DFT results

- Cu3Mg2Pd (space group P6_3/mmc): r2SCAN second-largest principal plasma energy ħω_p as a fraction of the largest 0.90, fraction of incident solar radiation absorbed by a flat surface 20 %, visible light transmission (VLT) at 10 nm film thickness 38 %, plasmonic FOM (−Re ε/Im ε) at 800 nm 2.46, reflectance (800 nm) 87 %, absolute reflectance anisotropy between polarizations at 800 nm 0 points
- Ba2FeMo2O9Sr (space group P4mm): r2SCAN V/N 13.1 A^3/atom
- BiPbTe4 (space group R-3m): r2SCANh enthalpy of formation -0.24 eV/atom
- FeNiB2 (space group I41md): r2SCAN V/N 8.0 A^3/atom
- PdSSe (space group P2_12_12_1): HSE06 with spin-orbit coupling overall single-axis fraction of the VBM spin texture (HSE06) 55 %, HSE06 VBM valley splitting 0.000 meV, HSE06 Rashba fraction of the VBM spin texture 0.00 %
- Nb2Ti(110) (space group P2_1/m): r2SCAN+rVV10 γ_surf 2.59 J m-2
- Rh2B (space group P63/mmc), spin-orbit: if heavy: linear response in r2SCAN electron-phonon coupling constant 0.48
- ordered Ge0.75Si0.25O2 (space group C2/m): r2SCAN V/N 8.9 A^3/atom
- PS4Tl (space group I-4): r2SCAN+rVV10 enthalpy of formation -0.27 eV/atom
- AlB4Ta (space group P6/mmm): G₀W₀@r2SCAN hot-electron lifetime at 2 eV (G0W0) 15.7 fs, mean free path for inelastic scattering of 2 eV electrons at the G0W0 level 9.0 nm, mean free path for inelastic scattering of 5 eV electrons at the G0W0 level 2.2 nm, G0W0 hole lifetime at 2 eV 15.3 fs, inelastic scattering length of holes at 2 eV in the G0W0 approximation 10.9 nm
- AgLaMn2O9Sr3 (space group P321), temperature: 300: Boltzmann equation in PET-OMat, on a structure that the potential relaxed and DFT didn't average lattice thermal conductivity at 300 K from the Boltzmann transport equation with a machine-learned potential 1.21 W/(m K), lattice contribution to the thermal conductivity at 300 K, maximum over all directions (Boltzmann transport, machine-learnt potential) 1.77 W/(m K), MLIP-BTE phonon thermal conductivity at 300 K, minimised over all directions 0.94 W/(m K), lattice thermal conductivity anisotropy ratio κ_max/κ_min at 300 K (BTE, machine-learned potential) 1.89, Tr(κ_L)/3 of the isotope-pure crystal at 300 K from the phonon Boltzmann equation with an ML interatomic potential 1.22 W/(m K), mean relative phonon linewidth at 300 K (BTE, machine-learning potential) 3.94 %
- Li2SiSrTe4 (space group P3_121): HSE06 calculated bandgap 2.19 eV
- MgGeO3 (space group R3c): r2SCAN+U V/N 9.4 A^3/atom [measured: MgGeO3 (C2/c): volume 10.88 Å³/atom (293 K, diffraction)]
- ScSbS3 (space group Pna21): r2SCANh calculated minimum direct energy gap 2.41 eV, calculated band gap including spin-orbit coupling 2.17 eV, D_calc 3.84 g/cc, E_compound − E_competing phases 46 meV/atom
- Ni7GeO12 (space group R3), double counting: following, bands: r2scan, kelvin: 600, wavelength: 633: r2SCAN+DMFT at 600 K with no U on the anions 633 nm optical reflectivity within DMFT 32 %, DMFT absorption coefficient at 633 nm 26.0 per μm, threshold energy hν for an absorption coefficient of 5 per μm (insulator, DMFT) 0.8 eV, solar-weighted absorptance of a 200 nm layer from dynamical mean-field theory 90 %
- AlNbO4 (space group I41md): r2SCAN enthalpy of formation -3.05 eV/atom